DFT results

We ran r2SCAN+D4 on rock-salt ZnO (Fm-3m) (-0.5% uniaxial strain along [111]) and found that its atomic volume is 9.6 Å³ per atom. Measurements on unstrained ZnO (P63mc) find a volume of 11.90 Å³/atom (298 K, diffraction).

When C15 TiCo2 (Fd-3m) (+3.6% shear strain between [001] and [110]) is calculated with GGA-PBEsol, the lowest optical phonon frequency at Γ (imaginary shown as negative) is -49.16 cm^-1.

We ran r2SCAN meta-GGA on intermetallic CoNi₂Cd₃ (P4/mmm, #123) (lattice parameters set to CoNi₂Ga₃ values) and found that its lowest optical phonon frequency at Γ (imaginary shown as negative) is 138.7 cm^-1.

When the lead sulfide Pb₆S₅ (C2/m, #12) ((001)-plane biaxial strain: +2%) is calculated with HSE06 hybrid DFT, the atomic volume is 28.2 Å³ per atom.

We ran GGA-PBEsol on Ag2 Ba1 Hf1 S3 Se1 (P1, #1) and found that its theoretical electronic band gap is 0.85 eV.

We ran r2SCAN-L on the magnesium cadmium mercury telluride MgCdHg₂Te₄ (P3m1, #156) (remark: doubtful: the gap is so narrow that the bands may be inverted) and found that its electron band mass is 0.04 m0.

When As1 B2 Ga2 N2 Sb1 (Cm, #8) is calculated with r2SCAN meta-GGA, the lowest optical phonon frequency at Γ (imaginary shown as negative) is 88.20 cm^-1.

We ran r2SCAN+rVV10 on the sodium silver zirconium telluride NaAg₃ZrTe₄ (P4̄3m, #215) and found that its atomic volume is 31.9 Å³ per atom.

We ran r2SCAN meta-GGA on Hg1 Mg2 S2 Te1 (P3m1, #156) and found that its ρ_calc is 4.535 g cm⁻³, its mean NN distance is 2.531 angstrom, its a-axis lattice constant is 4.238 angstrom, its c lattice constant is 20.76 angstrom and its average nearest-neighbor distance at the 4-coordinate Mg site is 2.566 angstrom.

When intermetallic HfAu₄Zn (Cmmm, #65) is calculated with PBEsol+SOC, the near-Fermi-level density of states (DOS, window half-width ≈ 0.2 eV) is 0.362 states/eV per atom.

When LaPtSi2 (R-3m) is calculated with PET-OMAD-S (machine-learned potential), the elastic tensor component C44 is 63.38 GPa, the Poisson's ratio νH in the Hill approximation is 0.290, the longitudinal wave speed cL in a polycrystal is 4.684 km/s, the S-wave velocity of the polycrystalline material is 2.548 km/s and the Debye temperature (elastic) is 316.7 K.

When intermetallic MgRhZn (Pm, #6) is calculated with PET-MAD-S 1.6 (machine-learned potential) (remark: doubtful), the formation energy is -0.43 eV atom⁻¹.

We ran HSE06 hybrid DFT on the cesium rubidium arsenide CsRb₂As (Fm3̄m, #225) and found that its atomic volume is 39.9 Å³ per atom.

We ran HSE06 hybrid DFT on CaZrSb2 (R3m) and found that its atomic volume is 28.5 Å³ per atom.

We ran HSE06 hybrid DFT on the manganese cadmium germanide Mn₂CdGe (I4mm, #107) (remark: doubtful: the cells may be in different spin or electronic states, so their differences needn't come from the stated change) and found that its atomic volume is 14.8 Å³ per atom.

We ran PET-OMat-S (machine-learned potential) on Cu2HgSnS4 (I-42m) (+1% uniaxial strain along [110]) and found that its atomic volume is 21.9 Å³ per atom.

When F6 In1 Sb1 (C2/m, #12) ([100], [010] shear strain component = +1.5%) is calculated with SevenNet-l3i5+D3(BJ) (machine-learned potential) (remark: doubtful: the cells may differ in a second way, such as a distortion that only some of them made, so their differences needn't come from the stated change), the energy relative to the unstrained structure is -1.606 meV per atom.

We ran MACE-MPA-0 (machine-learned potential) on Cs2B2ZrO6 (R-3m) and found that its formation energy is -2.72 eV atom⁻¹.

When the barium iridium oxide Ba₂IrO₆ (Fm3̄m, #225) is calculated with TM, the near-Fermi-level density of states (DOS, window half-width ≈ 0.2 eV) is 0.623 states/eV per atom.

We ran DFT-LDA on K2Ag2SeTe (P-6m2) and found that its formation energy is -0.63 eV atom⁻¹.

We ran optPBE-vdW on BaZn2SiSn (I4mm) and found that its atomic volume is 24.0 Å³ per atom.

We ran MS-PBEl on the cerium gallium oxide Ce₃GaO (Pm3̄m, #221) and found that its largest local magnetic moment (spin contribution) is 0.565 μ_B.

When SrBi2S6 (P-31m) (+2% uniaxial strain along [1-100]) is calculated with r2SCAN meta-GGA, the energy relative to the unstrained structure is 1.035 meV per atom and the tension-positive uniaxial stress is 0.559 GPa.

We ran r2SCAN meta-GGA on Ru2Pt3 (R-3m) (+2.4% biaxial strain in the (0001) plane) and found that its lattice strain perpendicular to the (0001) planes is -1.810 %.